Simulation summary

| Compound | Symmetry | System | Functional | Volume [Å³ per atom] | lab value |
|---|---|---|---|---|---|
| Zr3NbCN3 | P4/mmm | - | MS-PBEl | 12 | - |
| InGa₂AuP₄ | No. 111 | - | GGA-PBEsol | 21 | - |
| body-centered cubic Pb | - | - | DFT-LDA | 29 | Pb (Fm-3m): volume 30.33 Å³/atom (diffraction) |
| HfZrNb2Ga2 | I4mm | - | r²SCAN | 19 | - |
| C₁₁H₁₂FIN₄O₃ | No. 1 | at a pressure of 0.5 GPa | r2SCAN+D3(BJ) | 10 | C11H12FIN4O3 (P1) at ambient pressure: volume 10.30 Å³/atom (293 K, diffraction) |
| Cu₂SiSe₃ | No. 8 | Imm2 configuration | GGA-PBEsol | 20 | - |
| Pd₈Zn₂P | No. 12 | - | GGA-PBEsol | 14 | - |
| SnSi₄O₉ | No. 5 | - | r²SCAN | 11 | - |
| ordered Mg₂PdGa₀.₅Al₀.₅ | No. 187 | - | r²SCAN | 18 | - |
| CuAlO₂ | No. 160 | - | rigid-ion Morse (force field) | 9 | CuAlO2 (R-3m): volume 10.04 Å³/atom (diffraction) |
| Nb3Te | Pm-3n | - | AM05 | 18 | - |
| ordered Mg₀.₂Hg₀.₄Zn₀.₄Se | No. 20 | - | HSE | 26 | - |
| C₃IN | No. 11 | - | rev-vdW-DF2 | 21 | - |
| FeZn2Al6 | P-62m | -0.5% biaxial strain in the (0001) plane | GGA-PBEsol | 15 | - |
| Pb₅MgSe₃Te₃ | No. 156 | - | GGA-PBEsol | 29 | - |
| Ba₄SrPbN₂Bi₂ | No. 65 | - | SOGGA | 30 | - |